Within AM05, cadmium lead arsenide (CdPbAs₂) (I4̄2d) is found to have an atomic volume of 29.9 Å3/atom.

Within rev-vdW-DF2, Ti2Pt2Se5Te3 (P3m1) is found to have an atomic volume of 23.3 Å3/atom.

SrCaTiO4 (Cmcm) (on the lattice of SrCaGeO4) was studied in HSE06, where its theoretical band gap equals 3.57 eV.

Within r2SCAN, yttrium copper aluminum germanide (YCuAl₄Ge₂) (R3̄m) is found to have an enthalpy of formation of -0.43 eV/atom.

Within PET-MAD-S 1.6 (machine-learned potential), indium antimonide (Pmna) (under uniaxial strain of +3% in the [001] direction, other dimensions fixed) is found to have a ΔE vs. the undeformed cell of 5.708 meV per atom and a uniaxial stress σ (positive in tension) of 2.101 GPa.

Pb2OPo (P4/nmm) was studied in BEEF-vdW, where its directionally averaged hole effective mass (harmonic mean) equals 0.239 m0.

Within PBEsol0, cesium potassium thallium chloride (CsK₂TlCl₄) (P2/m) ((010)-plane biaxial strain: +0.5%) is found to have a threshold energy for strong absorption (10 per micrometer) of 5.963 eV, a R(589 nm) of 6.172 %, an index of refraction at 589 nm of 1.661, an Im(ñ) at 589 nm of 0.000, an index of refraction at 193 nm of 2.229 and an Im(ñ) at 193 nm of 0.389.

Ti3Co2Ni (C2/c) (-0.75% uniaxial strain along [001]) was studied in r2SCAN, where its maximum first-shell bond length around nickel equals 2.953 Å and its average transverse strain equals 0.254 %.

CsRbI2O6 (Pm) (on the lattice of CsKI2O6) was studied in HSE06, where its theoretical lowest direct band-gap energy E_dir equals 4.196 eV and its median photon energy of the optical transitions equals 10.33 eV.

MnCoPd₂Ni₈ intermetallic (P1̄) ((001)-plane biaxial strain: +1.6%) was studied in PET-OMat-S (machine-learned potential), where its ΔE vs. the undeformed cell equals 5.880 meV per atom and its direction-averaged in-plane stress σip (positive for tension) equals 4.883 GPa.

Within PBEsol, LaZr₂Ru₂ intermetallic (I4/mmm) (remark: doubtful) is found to have a D(E) averaged from about 0.2 eV below to about 0.2 eV above EF of 0.939 states/eV per atom.

BaVMnP2 (F222) was studied in MACE-MPA-0 (machine-learned potential) (remark: not the ground state), where its polycrystalline shear modulus in the Voigt-Reuss-Hill approximation equals 37.11 GPa, its Young's modulus (Voigt–Reuss–Hill average) equals 93.90 GPa, its highest phonon frequency at q = 0 for the cell used in the calculation equals 320.7 1/cm, its relative energy vs. I4̄m2 ordering equals 2.010 meV per atom, its VRH Poisson's ratio equals 0.265 and its longitudinal sound velocity vl (polycrystalline) equals 4.782 km/s.

MnPtAl (P63/mmc) was studied in LDA, where its net magnetic moment μ equals 1.12 μ_B/atom.

CsTcI6 (R-3m) was studied in r2SCAN, where its atomic volume equals 44.8 Å3/atom.

21R-silicon carbide was studied in r2SCAN, where its lattice parameter a equals 3.078 Å, its lattice parameter c equals 52.85 Å, its ρ_calc equals 3.224 g/cm^3, its mean nearest-neighbor separation equals 1.885 Å, its shortest Si nearest-neighbour distance equals 1.884 Å and its maximum first-shell bond length around silicon equals 1.893 Å. As measured, SiC (R3m) has a = 3.08, c = 52.89 Å (21R). As measured, SiC (moissanite (hexagonal), P63mc) has a density of 3.2 g/cm³.

Within PET-OMAD-S (machine-learned potential), seifertite (SiO2) (Pbcn) is found to have an atomic volume of 7.7 Å3/atom. Experiment gives SiO2 (P3221) a volume of 12.56 Å³/atom (diffraction).